DFT results

Calculations on hexagonal Ti3C2 (P63/mmc, #194) (at p = 8 GPa) with GGA-PBEsol yield an average volume per atom of 11.5 Å3/atom. Experiment gives BaSrTi2O6 (alloy, Pm-3m) a smallest direct gap of 3.96 eV (film, optical transmittance). Calculations on rhombohedral BST50 (BaSrTi2O6) (R3m, #160) (-2% equibiaxial strain in (0001)) with r2SCANh yield a computed Eg (direct) of 3.200 eV. With GGA-PBE, we obtain for monoclinic zinc tin nitride (ZnSnN2) (Cm, #8) an average volume per atom of 14.0 Å3/atom. Calculations on ReMo3S4Se4 (Pm) with vdW-DF-cx yield a density of electronic states g(E) within roughly 0.4 eV on either side of the Fermi level of 0.271 states/eV per atom. Calculations on orthorhombic TaW3Se8 (Pmm2, #25) ((010)-plane biaxial strain: +3%, cell clamped out of plane) with GGA-PBEsol (remark: doubtful) yield a density of electronic states g(E) within roughly 0.4 eV on either side of the Fermi level of 0.249 states/eV per atom. With revPBE, we obtain for trigonal Zr4Nb2C3N3 (P3m1, #156) (remark: doubtful: it includes the strain energy of another functional's geometry) an E_f of -1.13 eV per atom. Calculations on face-centered cubic cadmium metal with PBEsol+SOC (remark: doubtful) yield a ⟨vF⟩ of 13.44 10⁵ m/s. With rVV10, we obtain for monoclinic VSnSe4 (P2/m, #10) (uniaxially strained by -3% along [010]) a maximum first-shell bond length around vanadium of 2.540 Å and an average lateral strain of 1.065 %.